At the MACE-MPA-0 (machine-learned potential) level, Ag5Sn intermetallic (R32) shows an enthalpy of formation of -0.01 eV per atom.
At the r2SCAN level, Sr2Ca2Mg2As3P (Cm) shows a one-third of the trace of the high-frequency dielectric tensor of 7.554 and a long-wavelength refractive index n∞ averaged over polarisation directions of 2.748.
According to r²SCAN+D3(BJ), AgAuCl4 (C2/c) (-1% biaxial strain in the (001) plane) (remark: without LO-TO splitting) has a maximum zone-center phonon frequency (no LO-TO splitting) of 351 cm⁻¹.
According to r2SCAN, VMoSi2C4 (P3m1) has an average DOS within approximately ±0.2 eV of the Fermi level of 0.443 states/eV per atom.
At the PBEsol level, cesium sodium rhodium chloride (CsNa2RhCl6) (R-3) shows an atomic volume of 30.2 Å³ per atom.
At the PBEsol level, TiV2Ir intermetallic (P42/mmc) shows a computed band-gap energy of 0.00 eV.
According to MACE-MPA-0 (machine-learned potential), sodium lithium zinc sulfide (NaLiZnS2) (P3m1) has an enthalpy of formation of -1.08 eV per atom.
According to GAM, CdGaPSe (R3m) has an elastic modulus C13 of 28.04 GPa, an elastic modulus C33 of 116.2 GPa, an elastic modulus C44 of 25.27 GPa, a Poisson's ratio (Voigt–Reuss–Hill average) of 0.264, a vL (polycrystal) of 4.385 km s⁻¹ and a S-wave velocity of the polycrystalline material of 2.483 km s⁻¹.
At the r2SCAN level, Mg2La3In intermetallic (Cmmm) shows an average DOS within approximately ±0.2 eV of the Fermi level of 1.027 states/eV per atom, a direction-averaged ωp of 2.625 eV and a ⟨ρλ⟩ (orientational average) of 22.81 10⁻¹⁶ Ω m².
According to r2SCAN, BaRhIrSi2 (I-4m2) has a room-temperature resistivity of 17.2 uOhm cm.
At the r2SCAN level, zinc cadmium phosphide (ZnCdP4) (Pc) shows a unit-cell edge length a of 5.112 Å, a lattice parameter b of 5.263 Å, a c-axis length of 9.563 Å, a crystal density of 3.896 g/cm^3, an average distance from each atom to its closest neighbor of 2.266 Å and a β angle of the conventional unit cell of 91.30 deg.
At the r2SCAN level, Nb3Co4Cu (I4/mmm) shows an atomic volume of 13.0 Å³ per atom.
At the SCAN+rVV10 level, O3-LiCoO2 shows an atomic volume of 7.9 Å³ per atom. Measurements on LiCoO2 (R-3m) find a volume of 8.06 Å³/atom (diffraction).
According to PET-OMAD-S (machine-learned potential), HfPd2Te6 (R-3) has a bulk modulus K of 36 GPa.
At the TASK level, Al2TeS (C2/m) shows a me* of 0.48 m0.
According to PBEsol, potassium barium arsenide (KBaAs) (F-43m) has a Poisson's ratio (Voigt–Reuss–Hill average) of 0.298, a vL (polycrystal) of 3.303 km s⁻¹, a S-wave velocity of the polycrystalline material of 1.773 km s⁻¹ and a θD^el of 175.1 K.